crystal & space group & case & lab value & theory & remark & result \\
\hline
BrLi$_{10}$N$_3$ & P$\bar{6}$m2 & +1% (0001) biaxial strain & - & PBEsol & - & mean atomic volume 13.0 Å³ per atom \\
IrSbP & P21/c & - & - & r²SCAN & - & lowest zone-centre optic mode frequency (negative when imaginary) 101.4 cm^-1 \\
GaNPSb & P3m1 & constrained to the GaAlNP lattice & - & AM05 & - & density of states N(E) averaged over approximately E$_F$ ± 0.2 eV 0.256 states/eV per atom \\
N$_8$SiZr$_5$ & R$\bar{3}$m & - & - & PET-OMat-S (machine-learned potential) & - & B$_0$ 193 GPa \\
Al$_3$AsPSb & P3m1 & - & - & r²SCAN & - & crystal density 3.541 g cm⁻³; average nearest-neighbour interatomic distance 2.451 Å; unit-cell parameter a 4.080 Å; c-axis lattice parameter 10.04 Å; mean distance between the aluminum site and the 4 closest atoms 2.505 Å \\
hexagonal B$_2$V & - & - & volume 7.93 Å³/atom (295 K, diffraction) & HISS+SOC & - & mean atomic volume 7.5 Å³ per atom \\
C$_3$MoTa$_2$V$_3$ & P3m1 & - & - & r2SCAN+SOC & - & mean atomic volume 12.1 Å³ per atom \\
Ni3Zn & P4/mmm & - & - & r2SCAN+SOC & - & density of states N(E) averaged over approximately E$_F$ ± 0.2 eV 0.932 states/eV per atom; maximum local spin moment 0.802 Bohr magnetons; max. abs. orbital moment on a single atom 0.054 Bohr magnetons \\
IrS$_2$Tl & R$\bar{3}$m & - & - & r²SCAN & - & mean atomic volume 20.6 Å³ per atom \\
As$_4$BeSi$_2$Zn & I$\bar{4}$2m & - & - & PBEsol & - & electron effective mass m* 0.16 m₀ \\
Al2Si2O7 & C2/m & - & - & r²SCAN & - & mean atomic volume 9.8 Å³ per atom \\
CsCaAt3 & P63/mmc & - & - & PBEsol & - & electron effective mass m* 0.23 m₀ \\
Ag$_2$C$_2$N$_2$OS & Pm & - & - & rVV10 & - & E$_f$ -0.04 eV/atom \\
hexagonal delafossite CuO$_2$Sc & - & applied [0001]–[11$\bar{2}$0] shear of +1.12% & - & PBEsol & without LO-TO splitting & highest phonon wavenumber at q = 0 (without LO–TO splitting) 740 cm^-1 \\
AgI$_6$InNaY & R3 & -2% (0001) biaxial strain & - & HSE06 & - & mean atomic volume 39.9 Å³ per atom \\
Pt$_2$S$_2$Se$_4$Ti & P3m1 & - & - & r2SCAN+rVV10 & without LO-TO splitting & highest phonon wavenumber at q = 0 (without LO–TO splitting) 331 cm^-1 \\
Mo$_2$S$_8$Zr & P$\bar{3}$m1 & - & - & rVV10 & - & mean atomic volume 25.7 Å³ per atom \\
BaCuGe$_2$Pt & I$\bar{4}$m2 & - & - & HSE06 & - & density of states N(E) averaged over approximately E$_F$ ± 0.2 eV 0.468 states/eV per atom \\
CoMnNi$_{10}$ & C2/m & - & - & PBEsol & - & density of states N(E) averaged over approximately E$_F$ ± 0.4 eV 1.263 states/eV per atom; degree of spin polarisation around E$_F$ -45.74 %; maximum local spin moment 3.042 Bohr magnetons \\
D03 Fe$_3$Ga & - & - & ordered moment 2.18 μB (for Fe, 298 K, site D) & r2SCAN+SOC & - & density of states N(E) averaged over approximately E$_F$ ± 0.2 eV 0.914 states/eV per atom; maximum local spin moment 2.684 Bohr magnetons; max. abs. orbital moment on a single atom 0.074 Bohr magnetons \\
PbSe$_2$Te$_3$Zn$_4$ & R3m & - & - & rev-vdW-DF2 & - & orientationally averaged effective hole mass (harmonic average) 0.281 m₀ \\
O$_4$ScTa & C2/m & - & - & r2SCAN+D3(BJ) & doubtful: it includes the strain energy of another functional's geometry & E$_f$ -3.47 eV/atom \\
NbRu & Cmcm & - & - & HISS+SOC & - & density of states N(E) averaged over approximately E$_F$ ± 0.2 eV 0.511 states/eV per atom; mean Fermi velocity ⟨v$_F$⟩ 4.976 10⁵ m/s \\
VNbP2 & P-3m1 & - & - & PET-OMat-S (machine-learned potential) & - & E$_f$ -0.85 eV/atom \\
CGeNbTi & P6$_3$mc & - & - & SG4 & - & density of states N(E) averaged over approximately E$_F$ ± 0.2 eV 0.488 states/eV per atom \\
Zr2Pt & Immm & - & - & r²SCAN & - & E$_f$ -0.79 eV/atom \\
AgRu$_2$W & Cmcm & constrained to the WRu$_2$Ir lattice & - & r2SCAN+SOC & - & density of states N(E) averaged over approximately E$_F$ ± 0.2 eV 0.875 states/eV per atom \\
As$_2$BiLu$_3$ & P$\bar{3}$m1 & - & - & rev-vdW-DF2 & - & E$_f$ -1.18 eV/atom \\
NiMn & Pmmn & - & NiMn (L1_0, P4/mmm): band gap 0 eV (a metal, no gap) & HISS & - & calculated E$_g$ 0.00 eV \\
AgPtY$_2$ & Amm2 & - & - & r²SCAN & - & density of states N(E) averaged over approximately E$_F$ ± 0.2 eV 0.612 states/eV per atom; mean Fermi velocity ⟨v$_F$⟩ 4.678 10⁵ m/s \\
ZrTaAg & P4/nmm & - & - & AM05 & - & E$_f$ -0.07 eV/atom \\
Cu$_2$S$_4$SiSr & I$\bar{4}$2m & - & Cu2S4SiSr (trigonal): band gap 3.4 eV & HSE06 & - & calculated E$_g$ 2.61 eV \\